Crystal; Symmetry; Method; Remark; Result; measured
orthorhombic LiGe₂SiP₃; Pmc2₁, no. 26; HSE06; -; "calculated least direct gap 1.90 eV; calculated band gap with spin-orbit coupling 1.71 eV"; -
FeSbS; P21/c; rev-vdW-DF2; -; "calculated least direct gap 0.66 eV; calculated band gap with spin-orbit coupling 0.52 eV"; -
SbO(AsO4); C2/c; HSE06; -; "calculated least direct gap 4.09 eV; calculated band gap with spin-orbit coupling 4.09 eV"; -
NaSr4GdAg6(AsO4)6; P1; HSE06; -; calculated least direct gap 3.24 eV; -
tetragonal Be₂OS; I4̄2d, no. 122; HSE06; -; calculated least direct gap 4.75 eV; -
tetragonal Mg₃Al₂As₄; P4̄2m, no. 111; HSE06; -; calculated least direct gap 0.93 eV; -
orthorhombic ScBO₃ (scandium borate); Cmcm, no. 63; HSE06; -; calculated least direct gap 6.10 eV; -
monoclinic GaVO₄ (gallium vanadate); C2/m, no. 12; HSE06; -; calculated least direct gap 3.80 eV; -
NaSm2IrO6; P21/c; HSE06; 4f levels left out; calculated least direct gap 1.35 eV; -
triclinic NaMg₆AlGe₃O₁₃(OH)F; P1̄, no. 2; HSE06; -; calculated least direct gap 4.86 eV; -
cubic gallium nitride; -; HSE06+D3; -; "calculated least direct gap 3.17 eV; calculated band gap with spin-orbit coupling 3.16 eV; density 6.25 g/cm³; energy above competing phases 10 meV/atom"; band gap = 3.3 eV (zincblende, 0 K), band gap = 3.3 eV (zincblende, 0 K, direct), density = 6.095 g/cm³ (zincblende)
Be2GaGeSiN5; Cmc21; HSE06; -; "calculated least direct gap 4.29 eV; calculated band gap with spin-orbit coupling 4.29 eV"; -
monoclinic AuVO₄; P2₁/m, no. 11; HSE06; -; "calculated least direct gap 2.65 eV; calculated band gap with spin-orbit coupling 2.35 eV"; -
rhombohedral LiSbO₃ (lithium antimonate); R3c, no. 161; HSE06; -; "calculated least direct gap 3.89 eV; calculated band gap with spin-orbit coupling 3.78 eV"; -
kesterite CZTS; -; HSE06; -; "calculated least direct gap 1.43 eV; calculated band gap with spin-orbit coupling 1.43 eV; density 4.51 g/cm³; energy above competing phases -19 meV/atom"; density = 4.404 g/cm³ (single crystal)
LiOH·H2O; Pm; HSE06; -; calculated least direct gap 6.82 eV; -
trigonal Mn₂HfO₆; P3̄1m, no. 162; HSE06; -; calculated least direct gap 3.76 eV; -
orthorhombic Mg₆ZnAlSbTe₇; Pmn2₁, no. 31; HSE06; -; calculated least direct gap 2.30 eV; -
trigonal Ra₃(AsO₄)₂; P3̄, no. 147; HSE06; -; "calculated least direct gap 5.27 eV; calculated band gap with spin-orbit coupling 5.22 eV"; -
cubic ordered Mg₀.₇₅Zn₀.₂₅Se; P4̄3m, no. 215; HSEsol; -; "calculated least direct gap 3.14 eV; calculated band gap with spin-orbit coupling 3.00 eV; density 3.78 g/cm³; energy above competing phases 34 meV/atom"; -
MgAl2HfN4; R-3m; HSE06; -; "calculated least direct gap 3.11 eV; calculated band gap with spin-orbit coupling 2.84 eV"; -
orthorhombic Be₂WMoN₄; Pmn2₁, no. 31; HSE06; -; calculated least direct gap 1.93 eV; -
rhombohedral ordered RuTe₁.₆₂₅S₀.₃₇₅; R3, no. 146; HSE06; -; "calculated least direct gap 1.12 eV; calculated band gap with spin-orbit coupling 0.81 eV"; -
monoclinic Hg₂AlBr₂Cl₃; P2₁, no. 4; HSE06; -; "calculated least direct gap 3.44 eV; calculated band gap with spin-orbit coupling 3.42 eV"; -
CaAl2O4; P21/c; HSE06; -; calculated least direct gap 6.30 eV; -
orthorhombic KCuHfS₃; Cmcm, no. 63; HSE06; -; "calculated least direct gap 1.72 eV; calculated band gap with spin-orbit coupling 1.69 eV; density 4.83 g/cm³; energy above competing phases -51 meV/atom"; optical gap = 1.7 eV (roughly, at an unstated temperature, by diffuse reflectance, on a powder)
monoclinic RbGaSe₃; C2/m, no. 12; HSE06; -; calculated least direct gap 2.32 eV; -
monoclinic Cs₃Al₂SbTe₃; C2, no. 5; HSE06+D3; -; "calculated least direct gap 2.14 eV; calculated band gap with spin-orbit coupling 2.09 eV; density 4.52 g/cm³; energy above competing phases 79 meV/atom"; -
monoclinic ordered W₀.₅Mo₀.₅Se₂; Pm, no. 6; HSE06+D3; -; "calculated least direct gap 1.78 eV; calculated band gap with spin-orbit coupling 1.12 eV; density 8.72 g/cm³; energy above competing phases 2 meV/atom"; "W0.5Mo0.5Se2 (monolayer, P63/mmc): optical gap = 1.57 eV (monolayer, 300 K, photoluminescence); W0.5Mo0.5Se2 (alloy, P63/mmc): smallest direct gap = 1.6 eV (80 K, reflectance)"
monoclinic Ba₄Ge₃O₁₀; C2/c, no. 15; r2SCAN; -; calculated least direct gap 4.40 eV; -
trigonal Y₇Ni₄Sb₃Te₆; P31m, no. 157; HSE06; -; "calculated least direct gap 1.27 eV; calculated band gap with spin-orbit coupling 0.30 eV"; -
rhombohedral ordered Mg₀.₅Zn₀.₅O; R3̄m, no. 166; HSEsol; -; "calculated least direct gap 4.97 eV; density 5.44 g/cm³; energy above competing phases 50 meV/atom"; Mg0.5Zn0.5O (alloy, P63mc): band gap = 4.5 eV (film)